Computed values

GGA-PBEsol predicts that nisbite (NiSb$_2$) has a unit-cell parameter a of 5.144 Å, a cell parameter along the b axis of 6.280 Å, a lattice parameter c of 3.833 Å, a density of 8.106 g/cm^3, an average distance from each atom to its closest neighbor of 2.516 Å and a separation of the closest pair of atoms of 2.516 Å. Measurements on it find a = 5.184, b = 6.318, c = 3.481 Å (diffraction, on the paper's own axes) and a density of 8 g/cm³ (nisbite, calculated from X-ray cell).

GGA-PBE gives Si substituting for As (next to 1 Al and 3 In) in In2GaAl2As5 (Cm) (1 in 15) a unit-cell parameter a of 7.217 Å, a cell parameter along the b axis of 4.173 Å, a lattice parameter c of 17.31 Å, a ⟨d⟩ from the doped site to its 4 NNs of 2.524 Å and a relative change in mean atomic volume of -0.251 %.

GGA-PBEsol gives an Ag$_\text{Pd}$ center in fcc Pd (with 3.7% silver) a unit-cell parameter a of 3.882 Å, a ⟨d⟩ from the doped site to its 12 NNs of 2.751 Å and a relative change in mean atomic volume of 0.311 %.

r²SCAN predicts that TiPt3Si4 (Pm) has a unit-cell parameter a of 5.542 Å, a cell parameter along the b axis of 3.564 Å and a lattice parameter c of 6.191 Å.

PBE+D3(BJ) predicts that a S$_\text{Se}$ center (site 2 of 3) in ZrHf$_2$Se$_6$ (P$\bar{3}$m1) (site fraction 1/24) has a unit-cell parameter a of 3.727 Å, a lattice parameter c of 18.14 Å, a ⟨d⟩ from the doped site to its 3 NNs of 2.553 Å and a relative change in mean atomic volume of -0.394 %.

GGA-PBEsol gives InAlPAs (P3m1) a unit-cell parameter a of 4.063 Å and a lattice parameter c of 6.720 Å.

r²SCAN gives a Fe$_\text{Ni}$ center (9-fold site) in Al$_5$Ni$_2$ (P6$_3$/mmc) (site fraction 1/8) a unit-cell parameter a of 7.724 Å, a lattice parameter c of 7.478 Å, a ⟨d⟩ from the doped site to its 9 NNs of 2.413 Å and a relative change in mean atomic volume of -0.237 %.

GGA-PBEsol gives a (001) film of Cu (around 7 Å in thickness) a unit-cell parameter a of 2.531 Å, an average distance from each atom to its closest neighbor of 2.489 Å and a thickness between the outermost atoms of 5.256 Å.

GGA-PBEsol predicts that L12 Pd3Au (Pm-3m) has a unit-cell parameter a of 3.926 Å, a density of 14.17 g/cm^3, an average distance from each atom to its closest neighbor of 2.776 Å and a separation of the closest pair of atoms of 2.776 Å.

GGA-PBE gives Ti2HfCN2 (I4/mmm) a unit-cell parameter a of 3.133 Å, a lattice parameter c of 13.04 Å, a density of 8.155 g/cm^3, an average distance from each atom to its closest neighbor of 2.130 Å and a separation of the closest pair of atoms of 2.091 Å.

GGA-PBE predicts that ordered K$_{0.5}$Na$_{0.5}$SbO$_3$ (R3) has a unit-cell parameter a of 5.439 Å and a lattice parameter c of 17.86 Å.

PBE+D3(BJ) gives a Ge$_\text{Ga}$ center (next to 1 Ga and 3 S) in ordered In$_{0.25}$Ga$_{0.75}$Se$_{0.5}$S$_{0.5}$ (P3m1) (with 8.33% germanium) a unit-cell parameter a of 3.777 Å, a lattice parameter c of 15.91 Å, a ⟨d⟩ from the doped site to its 4 NNs of 2.473 Å and a relative change in mean atomic volume of 1.192 %.

r²SCAN predicts that an In$_\text{Be}$ center in BeTeO$_4$ (I$\bar{4}$) (site fraction 1/5) has a unit-cell parameter a of 5.086 Å, a lattice parameter c of 7.441 Å, a ⟨d⟩ from the doped site to its 4 NNs of 2.056 Å and a relative change in mean atomic volume of 8.392 %.

LDA gives ordered Ba$_{0.5}$Sr$_{0.5}$SO$_3$ (Pm) a unit-cell parameter a of 4.473 Å, a cell parameter along the b axis of 5.298 Å, a lattice parameter c of 6.328 Å and a lattice angle β of the conventional cell of 106.1 deg.

GGA-PBEsol gives Sc2GaN3 (I4/mmm) a unit-cell parameter a of 3.126 Å and a lattice parameter c of 13.15 Å.

GGA-PBE predicts that a sheet of WSe$_2$ (in-plane strain ε$_{xx}$ = ε$_{yy}$ = +1%) has a unit-cell parameter a of 3.355 Å and a thickness between the outermost atoms of 3.333 Å.